We ran evGW@r²SCAN on magnesium boron nitride [P4/mmm, no. 123] and found that its theoretical E$_g$ is 2.06 eV.
When ordered K$_{0.25}$Na$_{0.75}$I [Cmmm, no. 65] is calculated with r²SCAN-L, the theoretical E$_g$ is 4.16 eV.
When Ru$_3$RhCo$_6$ [P3m1, no. 156] (+3% uniaxial strain along [1-100]) is calculated with DFT (PBEsol), the theoretical E$_g$ is 0.00 eV.
When Ba2MgUO6 [Fm-3m] (+3% biaxial strain in the (111) plane, other dimensions held) is calculated with PBEsol+D4, the theoretical E$_g$ is 2.06 eV.
We ran DFT (PBEsol) on body-centered cubic silver phosphate (+1.5% biaxial strain in the (001) plane) (remark: doubtful: the gap is so narrow that the bands may be crossed or inverted) and found that its theoretical E$_g$ is 0.05 eV.
We ran DFT (PBEsol) on CaC$_2$N$_2$S$_2$ [C2/c, no. 15] and found that its theoretical E$_g$ is 3.28 eV.
When Ba2SrScO6 [Fm-3m] (at 6 GPa) is calculated with WC, the theoretical E$_g$ is 0.00 eV.
When C18H10Cl2O2S2 [P-1] is calculated with HSE06+D3, the theoretical E$_g$ is 2.07 eV. Experiment gives it an optical gap of 2.08 eV (295 K, optical spectroscopy).
We ran DFT (PBEsol) on CoAu$_5$ [Cmmm, no. 65] (on the lattice of CoPt5) and found that its theoretical E$_g$ is 0.00 eV.
We ran HSE06 hybrid DFT on post-perovskite manganese metagermanate (remark: not the ground state) and found that its theoretical E$_g$ is 2.58 eV.
We ran HSE06 hybrid DFT on In$_4$Sn$_4$BiSb$_3$ [P3m1, no. 156] and found that its theoretical E$_g$ is 0.00 eV.
When RbPbCl3 [R-3c] (on the lattice of RbPbBr3) is calculated with HSE06 hybrid DFT, the theoretical E$_g$ is 3.54 eV.
We ran B1WC on TlGeBiI$_6$ [P312, no. 149] and found that its theoretical E$_g$ is 2.56 eV.
When sodium antimonate [Cmcm, no. 63] (-2% uniaxial strain along [010]) is calculated with LAK, the theoretical E$_g$ is 2.05 eV. When unstrained NaSbO3 (ilmenite, R-3) is measured, the band gap is 3.6 eV.
When TiPt$_3$Al$_5$ [Imm2, no. 44] is calculated with r2SCAN meta-GGA, the theoretical E$_g$ is 0.00 eV.
When Mg$_2$Ta$_2$O$_7$ [C2/m, no. 12] is calculated with B3LYP, the theoretical E$_g$ is 5.72 eV.